{"compound": "calcite-type InBO3", "space_group": "R-3c", "method": "r2SCAN", "net magnetic moment μ [μB/atom]": 0.00}
{"compound": "monoclinic NiLi4Si2O7", "space_group": "Cc", "method": "r2SCAN+U", "remark": "the magnetic order is undecided", "net magnetic moment μ [μB/atom]": 0.00}
{"compound": "cubic IrNb3", "space_group": "Pm-3n", "method": "r2SCAN", "net magnetic moment μ [μB/atom]": 0.00}
{"compound": "rhombohedral Ga4Nb2C5", "space_group": "R-3m", "method": "r2SCAN", "net magnetic moment μ [μB/atom]": 0.00}
{"compound": "A15 PtNb3", "method": "r2SCAN", "net magnetic moment μ [μB/atom]": 0.00}
{"compound": "trigonal PtRb2C2", "space_group": "P-3m1", "method": "r2SCAN", "net magnetic moment μ [μB/atom]": 0.00}
{"compound": "InTe5", "space_group": "P-1", "method": "r2SCAN", "net magnetic moment μ [μB/atom]": 0.00}
{"compound": "orthorhombic BeLiRbTe2", "space_group": "Cmme", "method": "r2SCAN+rVV10", "net magnetic moment μ [μB/atom]": 0.00}
{"compound": "BiRhS", "space_group": "P213", "method": "r2SCAN", "net magnetic moment μ [μB/atom]": 0.00}
{"compound": "orthorhombic In2BaTe4", "space_group": "Cccm", "method": "r2SCAN+rVV10", "net magnetic moment μ [μB/atom]": 0.00}
{"compound": "CdZn4Te5", "space_group": "P3m1", "method": "r2SCAN+rVV10", "net magnetic moment μ [μB/atom]": 0.00}
{"compound": "KSn3As3", "space_group": "Pnma", "method": "r2SCAN+rVV10", "net magnetic moment μ [μB/atom]": 0.00}
{"compound": "orthorhombic Zr2GeSi3", "space_group": "Pmmn", "method": "r2SCAN", "net magnetic moment μ [μB/atom]": 0.00}
{"compound": "tetragonal HgRh2Th2", "space_group": "P4/mbm", "method": "rev-vdW-DF2", "net magnetic moment μ [μB/atom]": 0.00}
{"compound": "monoclinic Ta2Zn3O8", "space_group": "C2/c", "method": "HSE06", "net magnetic moment μ [μB/atom]": 0.00}
{"compound": "monoclinic Zn7MgSe8", "space_group": "C2", "method": "r2SCAN", "net magnetic moment μ [μB/atom]": 0.00}
{"compound": "hexagonal Co3FeNb2", "space_group": "P63/mmc", "method": "r2SCAN", "net magnetic moment μ [μB/atom]": 0.00}
{"compound": "L10 CoPt", "space_group": "P4/mmm", "method": "r2SCAN", "net magnetic moment μ [μB/atom]": 1.23, "expt.": "net moment 1.2 μB/atom"}
{"compound": "Hf2TiO6", "space_group": "Pbcn", "method": "r2SCAN+rVV10", "net magnetic moment μ [μB/atom]": 0.00}
{"compound": "DyNbO4", "space_group": "I41/a", "method": "PBE0", "remark": "4f moments left out", "net magnetic moment μ [μB/atom]": 0.00}
{"compound": "scheelite-type CaMoO4", "space_group": "I41/a", "method": "HSE06", "net magnetic moment μ [μB/atom]": 0.00}
{"compound": "monoclinic ZnCu2GeSe2S2", "space_group": "C2", "method": "HSE06+D3", "net magnetic moment μ [μB/atom]": 0.00}
{"compound": "LiBeP", "space_group": "P4/nmm", "method": "HSE06", "net magnetic moment μ [μB/atom]": 0.00}
{"compound": "orthorhombic V5O9B", "space_group": "Cmc21", "method": "r2SCAN+U", "net magnetic moment μ [μB/atom]": 0.00}
{"compound": "Tl2Se2S", "space_group": "Cmc21", "method": "r2SCAN+rVV10", "net magnetic moment μ [μB/atom]": 0.00}
{"compound": "Ga4BiAs3", "space_group": "P-43m", "method": "r2SCAN+rVV10", "net magnetic moment μ [μB/atom]": 0.00}
{"compound": "orthorhombic GaPd2Ca", "space_group": "Pnma", "method": "revTPSS", "net magnetic moment μ [μB/atom]": 0.00}
{"compound": "tetragonal Ga2LiAsSe2", "space_group": "I-4m2", "method": "r2SCAN", "net magnetic moment μ [μB/atom]": 0.00}
{"compound": "tetragonal SnSrRb2Te4", "space_group": "I-42m", "method": "r2SCAN", "net magnetic moment μ [μB/atom]": 0.00}
{"compound": "orthorhombic Ir2Zr3Dy", "space_group": "Pmc21", "method": "r2SCAN", "remark": "4f moments left out", "net magnetic moment μ [μB/atom]": 0.00}
{"compound": "rhombohedral In2HgSe3", "space_group": "R3m", "method": "r2SCAN+rVV10", "net magnetic moment μ [μB/atom]": 0.00}
{"compound": "tetragonal V4CaO9", "space_group": "P4/n", "method": "r2SCAN+U", "remark": "the magnetic order is undecided", "net magnetic moment μ [μB/atom]": 0.00}